{"formula": "γ-CuI", "sg": "F-43m", "xc": "rSCAN", "average electron effective mass [m₀]": 0.18, "measured": "electron mass = 0.3 m_e (quoted handbook value)"}
{"formula": "Er2DyCo3Al8", "sg": "Immm", "xc": "GGA-PBE", "ΔH_f [eV atom⁻¹]": -0.46}
{"formula": "ZrV2N3", "sg": "P-3m1", "xc": "PET-OMAD-S (machine-learned potential)", "G_H [GPa]": 122.3, "E_VRH [GPa]": 319.6, "elastic constant C11 [GPa]": 407.7, "elastic constant C12 [GPa]": 174.1, "elastic constant C13 [GPa]": 226.0, "elastic constant C33 [GPa]": 410.7}
{"formula": "Co2Ni2SiGe", "sg": "P-6m2", "xc": "GGA-PBE", "electronic density of states near the Fermi level (within about 0.2 eV) [states/eV per atom]": 0.743}
{"formula": "SrZrNi10", "sg": "P6/mmm", "xc": "GGA-PBE", "electronic density of states near the Fermi level (within about 0.4 eV) [states/eV per atom]": 1.167, "near-E_F spin polarization [%]": -31.11, "max. atomic spin moment m_s [μ_B]": 0.356}
{"formula": "ZrN", "sg": "P-6m2", "xc": "GGA-PBEsol", "electronic density of states near the Fermi level (within about 0.2 eV) [states/eV per atom]": 0.741, "ΔE (vs. P63/mmc phase) [meV atom⁻¹]": 353.1}
{"formula": "Sc2Ru3Cu3C2", "sg": "P-4m2", "xc": "revPBE", "remark": "doubtful: it includes the strain energy of another functional's geometry", "ΔH_f [eV atom⁻¹]": -0.07}
{"formula": "NbP", "sg": "I4_1md", "case": "(001) in-plane biaxial strain of +2%", "xc": "GGA-PBEsol", "V/N [Å³/atom]": 15.9}
{"formula": "AlB3As4", "sg": "P-43m", "xc": "GFN1-xTB (tight binding)", "V/N [Å³/atom]": 15.1}
{"formula": "GeS", "sg": "R3m", "xc": "RPBE", "remark": "doubtful: it relaxed to a cell whose proportions differ from the given one's by over 8%", "lowest optical-branch frequency at the BZ center (negative for an imaginary mode) [cm-1]": 137.3}
{"formula": "GeSc2SeTe3", "sg": "Imm2", "case": "(100) in-plane biaxial strain of +4.5%", "xc": "HSE", "calculated E_g [eV]": 1.04}
{"formula": "Sn2GeSb", "sg": "Cm", "xc": "GGA-PBEsol", "ρ [g/cc]": 7.153, "mean nearest-neighbour distance [Å]": 2.820, "lattice parameter a [Å]": 6.379, "lattice parameter b [Å]": 5.756, "c-axis length [Å]": 6.263, "lattice angle β of the conventional cell [°]": 119.3}
{"formula": "Janus SnSSe", "sg": "P3m1", "case": "(0001) in-plane biaxial strain of +1%", "xc": "HSE", "calculated E_g [eV]": 1.29, "measured": "SnSSe (alloy, P-3m1): band gap = 1.59 eV (nanostructure, diffuse reflectance)"}
{"formula": "Zn2SSe", "sg": "P-4m2", "xc": "HSE", "calculated E_g [eV]": 2.31}
{"formula": "zinc-blende HgSe", "sg": "F-43m", "case": "(001) in-plane biaxial strain of +3%", "xc": "GGA-PBEsol", "lowest optical-branch frequency at the BZ center (negative for an imaginary mode) [cm-1]": 113.7}
{"formula": "half-Heusler TiNiSi", "xc": "TASK", "average electron effective mass [m₀]": 0.91}